[PBEsol] rhodium (space group Fm-3m): cell volume per atom = 13.5 Å³ per atom [expt.: volume 13.75 Å³/atom (diffraction)]
[WC] CuO (space group P42/mmc), +2.4% biaxial strain in the (001) plane: cell volume per atom = 11.1 Å³ per atom [expt.: unstrained CuO (C2/c): volume 10.13 Å³/atom (diffraction)]
[PBE] PtNi5 (space group P2/m), under uniaxial strain of +1.5% in the [010] direction: cell volume per atom = 11.9 Å³ per atom
[PBE] ordered Hf0.5Zr0.5O2 (space group Pc), ε_biax = -1.5% in the (001) plane: cell volume per atom = 11.3 Å³ per atom
[r2SCAN+rVV10] Mo2O3S3 (space group Cmm2): cell volume per atom = 21.9 Å³ per atom
[PBE] SiGe (space group P-3m1), +3% biaxial strain in the (0001) plane: cell volume per atom = 23.2 Å³ per atom
[PET-MAD-S 1.6 (machine-learned potential)] Hf2CuAl3 (space group Cm), ε_biax = -2% in the (001) plane: cell volume per atom = 16.3 Å³ per atom
[PBEsol] Au2As (space group Fd-3m): cell volume per atom = 18.8 Å³ per atom